DFT results

Calculations on ordered In0.5Al0.5P (P3m1) with GGA-PBEsol yield an isotropic shear modulus μ (Hill approximation) of 36.99 GPa, a Young's modulus (Voigt–Reuss–Hill average) of 95.41 GPa, a single-crystal elastic constant C11 of 128.4 GPa, a single-crystal elastic constant C12 of 54.02 GPa and a single-crystal elastic constant C13 of 40.69 GPa.
With LDA, we obtain for ordered Sn0.125Si0.875C (Pm) ([010]–[001] shear strain: +6.75%) a me* of 0.35 m_e.
Calculations on Cu2InGaO4 (P-3m1) with RPBE yield an isotropic shear modulus μ (Hill approximation) of 32.29 GPa, a Young's modulus (Voigt–Reuss–Hill average) of 88.33 GPa, a single-crystal elastic constant C11 of 151.0 GPa, a single-crystal elastic constant C12 of 65.57 GPa and a single-crystal elastic constant C13 of 78.34 GPa.
With SevenNet-0 (machine-learned potential), we obtain for BaCaSn2O6 (P4/mmm) (remark: without LO-TO splitting) a highest Γ-point phonon frequency of 734 cm⁻¹.
With GGA-PBEsol, we obtain for K2CoNiF6 (P4/mmm) (-0.5% biaxial strain in the (001) plane) (remark: doubtful: the run may have ended in a false, metastable or unconverged electronic or spin state) a net spin moment of 0.34 μB per atom.
Calculations on TaNbN2 (P-6m2) with GGA-PBEsol yield an average volume per atom of 10.4 Å³/atom.
Calculations on a sheet of GeSb2Te4 with GGA-PBEsol (remark: doubtful) yield a conduction band minimum below the vacuum level of 4.18 eV.
Calculations on CdGe2I6 (P-3m1) (+2% equibiaxial strain in (0001)) with rev-vdW-DF2 yield a me* of 0.29 m_e.
With PET-OMat-S (machine-learned potential), we obtain for LaNi2Ge2 (I4/mmm) an average volume per atom of 17.5 Å³/atom.
Calculations on CoPt2NiSi4 (Pm) (+3% biaxial strain in the (001) plane) with LDA yield a calculated bandgap energy of 0.00 eV.
With r²SCAN, we obtain for CsSnI3 (P4/mbm) a lattice parameter a of 8.672 Å, a c-axis lattice parameter of 6.336 Å, a density ρ of 4.407 g/cm3 and an average nearest-neighbor distance of 3.311 Å. When CsSnI3 (P4/mbm) is measured, a = 8.718, c = 6.191 Å (tetragonal perovskite, 350 K).
With rSCAN, we obtain for Ga6AsSb5 (Cm) ([001]–[010] shear strain: +2.25%) (remark: doubtful: the gap is so narrow that the bands may be crossed or inverted) a calculated minimum vertical band gap of 0.061 eV.
With PBEsol+SOC, we obtain for a 2D sheet of PtSe2 (remark: without LO-TO splitting) a highest Γ-point phonon frequency of 232 cm⁻¹.
With PET-MAD-S 1.6 (machine-learned potential), we obtain for Ta2CuAl5 (P4/mmm) a compression modulus of 139 GPa.
With GGA-PBE, we obtain for La4Y2O9 (C2/m) a lattice parameter a of 13.90 Å, a unit-cell edge length b of 3.865 Å, a c-axis lattice parameter of 9.038 Å, a density ρ of 6.166 g/cm3, an average nearest-neighbor distance of 2.326 Å and an angle β between the conventional lattice vectors a and c of 103.3 deg.
Calculations on AuFeF4 (I4/mcm) with PBE+U yield a net spin moment of 0.00 μB per atom.
Calculations on ordered AlAs0.25P0.75 (P-43m) ((111) plane strained biaxially by +1.5%, remaining dimensions unchanged) with MACE-MPA-0 (machine-learned potential) yield a strain-induced change in total energy of 6.664 meV/atom and a mean in-plane stress (negative in compression) of 3.239 GPa.
Calculations on ordered Si0.5Ge2.5N4 (Pm) with PET-OMat-S (machine-learned potential) yield an average volume per atom of 12.3 Å³/atom.
With GGA-PBEsol, we obtain for BaCd2P2 (P-3m1) a me* of 0.06 m_e.
Calculations on In2AlP2As (P3m1) with LDA yield a calculated bandgap energy of 0.45 eV.
Calculations on Zr2CN (C2/m) (+3.6% equibiaxial strain in (001)) with GGA-PBE yield a lattice parameter a of 11.31 Å, a unit-cell edge length b of 3.412 Å, a c-axis lattice parameter of 5.610 Å, a density ρ of 6.504 g/cm3, an average nearest-neighbor distance of 2.310 Å and a minimum distance from Zr to its nearest neighbors of 2.307 Å.
Calculations on YGaSb2 (C2221) with PET-OMat-S (machine-learned potential) (remark: without LO-TO splitting) yield a highest Γ-point phonon frequency of 219 cm⁻¹.
Calculations on Ga2AlNP2 (Imm2) with SevenNet-0 (machine-learned potential) yield an isotropic shear modulus μ (Hill approximation) of 33.89 GPa and a Young's modulus (Voigt–Reuss–Hill average) of 89.51 GPa.
With MACE-MPA-0 (machine-learned potential), we obtain for Heusler TmAg2In an average volume per atom of 21.0 Å³/atom. In the lab, it shows a volume of 20.24 Å³/atom (diffraction).